DFT results

According to DFT (PBE), GaSn (10-10) (space group #194) (15.3 Å thin film) has a mean nearest-neighbor separation of 2.816 Å, a vertical distance between the film's topmost and bottommost nuclei of 12.95 Å and a smallest interatomic separation of 2.580 Å.
According to DFT (PBEsol), the (001) surface of tetragonal WSi2 (space group I4/mmm) (7.8 Å film) has a work function Φ of 4.55 eV. In experiments on WSi2 (I4/mmm), the work function is 4.7 eV (300 K).
At the DFT (PBE) level, HfZrC2 (110) (space group #123) (11.6 Å thin film) shows a density of electronic states g(E) within roughly 0.2 eV on either side of the Fermi level of 0.159 states/eV per atom.
At the DFT (LDA) level, TiMoSi4 (space group F222) shows a calculated E_gap of 0.00 eV.
At the DFT (LDA) level, a sheet of ZrSeTe (space group P3m1) (3 layers) shows a density of electronic states g(E) within roughly 0.2 eV on either side of the Fermi level of 0.237 states/eV per atom.
At the DFT (r2SCAN) level, the (010) surface of Ti2SiGe (space group C2/m) (3.7 Å film) shows a density of electronic states g(E) within roughly 0.2 eV on either side of the Fermi level of 1.048 states/eV per atom.
According to PBE+D4, monoclinic Ga2O3 (100) (6.1 Å thin film) (remark: doubtful: it includes the strain energy of another functional's geometry) has a surface energy γ of 0.83 J/m2.
At the rSCAN level, a (100) slab of argutite (GeO2) (8.9 Å thin film) shows a calculated E_g (direct) of 2.809 eV. Measurements on bulk GeO2 (rutile, P42/mnm) find a band gap of 4.68 eV.
According to MACE-MPA-0 (machine-learned potential), zinc-blende ZnS (space group #216) has a cell volume per atom of 20.2 A^3/atom. As measured, it has a volume of 19.09 Å³/atom (diffraction).
According to PBE+D3(BJ), a sheet of TaSnSe4 (space group P2/m) (1 layer) has a work function Φ of 5.29 eV.
According to DFT (PBE), ScGaMgO4 (11-20) (space group #160) (6.7 Å thin film) has an IP of 5.86 eV.
According to DFT (PBE), a neutral C_i center in YB6 (space group #221) (28-atom supercell) has a density of electronic states g(E) within roughly 0.4 eV on either side of the Fermi level of 0.116 states/eV per atom.
According to DFT (PBE), a neutral Te_Bi center in a sheet of Bi2Te2S (35-atom supercell) (remark: doubtful) has a work function Φ of 4.07 eV.
At the rVV10 level, a neutral W_Te center (site 5 of 7) in WMo3SeTe7 (space group #156) (36-atom supercell) shows an average displacement of first-nearest-neighbor atoms away from the defect site of -0.171 Å and a max. displacement of host atoms of 0.171 Å.
According to DFT (PBE), chalcopyrite CuGaTe2 (110) (8.6 Å thin film) has a mean nearest-neighbor separation of 2.572 Å, a vertical distance between the film's topmost and bottommost nuclei of 7.070 Å and a smallest interatomic separation of 2.511 Å.
According to PBE+D3(BJ), a two-dimensional crystal of Be2PI (space group #160) (1-layer) has a ΔE_f of -0.19 eV/atom.
At the rev-vdW-DF2 level, PbSnO2Cl2 (space group #7) shows a lattice parameter a of 6.347 Å, a lattice parameter b of 6.365 Å, a c-axis lattice parameter of 6.408 Å, a density ρ of 5.623 g/cc, a mean nearest-neighbor separation of 2.217 Å and a β (conventional cell) of 101.9 deg.
According to DFT (LDA), CuPt-ordered InGaSb2 (11-20) (6.6 Å thin film) has a mean nearest-neighbor separation of 2.672 Å, a vertical distance between the film's topmost and bottommost nuclei of 5.129 Å and a smallest interatomic separation of 2.613 Å.
At the PBE+D3(BJ) level, a neutral Ti_i center in α-TiCl3 (32-atom supercell) shows a max. displacement of host atoms of 0.298 Å.
At the PET-OMAD-S (machine-learned potential) level, Pb4TeS3 (space group #221) shows a compression modulus of 50 GPa.
At the DFT (LDA) level, hexagonal CdTe (10-10) (space group #186) (3.9 Å thin film) shows an IP of 5.47 eV. As measured, CdTe (F-43m) has an ionisation energy of 5.8 eV.
At the DFT (PBEsol) level, a Ga_Al center in RuAl (space group #123) (doped with 6.25% gallium and biaxially strained by +3% in the (001) plane) shows a lattice parameter a of 3.065 Å, a c-axis lattice parameter of 2.899 Å, an average bond length at the dopant site (14 nearest neighbors) of 2.784 Å and a change in average atomic volume of -0.079 %.
According to DFT (PBEsol), IrSn2 (space group #225) has a cell volume per atom of 21.3 A^3/atom. In the lab, it shows a volume of 21.22 Å³/atom (diffraction).
At the DFT (r2SCAN) level, the (001) surface of epsilon-FeSi (space group P213) (8.8 Å film) shows a maximum site-projected spin moment of 2.542 μ_B.
At the r²SCAN+rVV10 level, Na3Bi (space group Fm-3m) shows a calculated E_g (direct) of 0.240 eV. As measured, Na3Bi (monolayer (single triple layer), (001) oriented, P63/mmc) has a band gap of 0.44 eV (monolayer, film, 5 K, scanning tunnelling spectroscopy).
According to optB88-vdW, a two-dimensional crystal of ZrTe2 (space group #164) (2 monolayers) has a density of electronic states g(E) within roughly 0.2 eV on either side of the Fermi level of 0.314 states/eV per atom.
According to DFT (LDA), YScN2 (010) (space group #12) (8.3 Å thin film) has an electron affinity of 2.57 eV.
According to PET-MAD-S 1.6 (machine-learned potential), a neutral S_Te center in HfSTe (space group #156) (pure-element reservoirs, 27-atom supercell) (remark: doubtful: it includes the strain energy of another functional's geometry) has a defect formation enthalpy ΔH_f of -1.47 eV.
At the WC level, Si substituting for N in Li5NCl2 (space group R-3m) (1 in 4) (remark: doubtful: the moment doesn't fit the electron count, so bands are partly filled on this k-mesh) shows a calculated largest eigenvalue gap in the neighborhood of the Fermi level of 0.567 eV and a calculated energy gap between occupied and unoccupied states of 0.000 eV.
According to GW (G0W0 from PBE), In5AlAs4P2 (space group #25) has a calculated E_gap of 0.71 eV.
According to DFT (PBE), TiNbB2 (space group #38) has a ΔE_f of -0.83 eV/atom.
At the DFT (r2SCAN) level, body-centered cubic Na shows a lattice parameter a of 4.209 Å, a density ρ of 1.024 g/cc, a mean nearest-neighbor separation of 3.645 Å and an average distance from Na to its 8 nearest neighbors of 3.645 Å. Experiment gives it a = 4.289 Å (bcc, 293 K) and a density of 0.97 g/cm³ (bcc).